Simulation summary

According to PBEsol, Al2TeSe [C2] has a volume of 22 Å³ per atom.
According to HSE06, cubic manganese gallium nitride [#221] has a volume of 15 Å³ per atom. In experiments on it, the volume is 11.85 Å³/atom (diffraction).
At the HSE06 level, cubic Laves phase SrPd2 [Fd-3m] (remark: doubtful: it includes the strain energy of another functional's geometry) shows a formation energy of -0.8 eV per atom.
At the PET-MAD-S 1.6 (machine-learned potential) level, trigonal TlNaAg2Se2 [#164] shows a formation energy of -0.5 eV per atom.
According to PBEsol, tetragonal BaAg2Te2 [#139] has a volume of 28 Å³ per atom.
According to HSE06, Cs4OBrI [I4mm] has a calculated smallest direct gap of 1.892 eV.
At the SevenNet-l3i5 (machine-learned potential) level, orthorhombic MgYAl4 [#71] shows a volume of 20 Å³ per atom.
According to LDA, trigonal In2Al2PAs3 [#156] (+2.4% (10-10) biaxial strain, out-of-plane dimension fixed) has a calculated band gap of 0.2 eV.
At the PBEsol+U level, tetragonal GdCuMnGe2 [#119] shows a density of states within about 0.2 eV of the Fermi level of 0.512 states/eV per atom, a spin polarisation near the Fermi level of -28.41 % and a largest spin moment on one atom of 6.958 μB.
According to r2SCAN, monoclinic Mg5S2SeTe2 [#8] has a calculated band gap of 2.6 eV.
At the r2SCAN level, orthorhombic Ti2VMoN2 [#44] (-1% uniaxial strain parallel to [001]) (remark: without LO-TO splitting) shows a highest zone-center phonon frequency of 654 cm⁻¹.
At the PBEsol level, orthorhombic YGe3 [#63] (+2.4% equibiaxial strain in (010)) shows a volume of 21 Å³ per atom.
At the LDA level, hexagonal yttrium(III) nitride [#194] shows a volume of 16 Å³ per atom. Experimentally, YN (Fm-3m) has a volume of 14.65 Å³/atom (diffraction).
According to HSE06, hexagonal scandium sesquioxide [#194] has a volume of 12 Å³ per atom. When Sc2O3 (Ia-3) is measured, the volume is 11.89 Å³/atom (296 K, diffraction).
At the HSE06 level, rhombohedral Be2Cd3S3Te2 [#160] shows a calculated smallest direct gap of 0.877 eV and a hole mass (harmonic mean over directions) of 0.386 m_e.
According to MS1, tetragonal TaFePtPd [#119] (+2% equibiaxial strain in (001)) has a net magnetic moment of 0.5 μB per atom.
At the rVV10 level, trigonal AlSnTe3 [#162] (-2% equibiaxial strain in (0001)) (remark: without LO-TO splitting) shows a highest zone-center phonon frequency of 264 cm⁻¹.
According to M05-2X, wurtzite cadmium(II) selenide (-1% uniaxial strain parallel to [1-100]) has a calculated band gap of 3.8 eV. In the lab, unstrained CdSe (P63mc) shows a band gap of 1.8 eV (0 K).
According to HSE06+D3(BJ), InAlSe2Te [Cm] (-0.8% biaxial strain in the (001) plane) has a calculated band gap of 0.0 eV.
At the HSE06 level, tetragonal Sc2ZrIn [#123] (-1% equibiaxial strain in (001)) (remark: without LO-TO splitting) shows a highest zone-center phonon frequency of 206 cm⁻¹.
According to r2SCAN, tetragonal AlCo2Ni [#123] has a net magnetic moment of 0.8 μB per atom.
According to HSE06, L12 PtNi3 [Pm-3m] (+1.5% biaxial strain in the (001) plane) has a net magnetic moment of 0.7 μB per atom. Experiment gives unstrained PtNi3 (Cu3Au type (L1_2), ordered, Pm-3m) a saturation moment per atom of 0.38 μB (annealed, ordered; extrapolated to 0 K).
At the rSCAN level, orthorhombic ordered ZnBr1.75Cl0.25 [#42] (remark: doubtful: it includes the strain energy of another functional's geometry) shows an energy of mixing from ZnCl2 and ZnBr2 in the P42/nmc structure of 1.432 meV/atom.
According to LDA, rhombohedral VCr3S6 [#148] (remark: not the ground state) has a largest spin moment on one atom of 2.686 μB.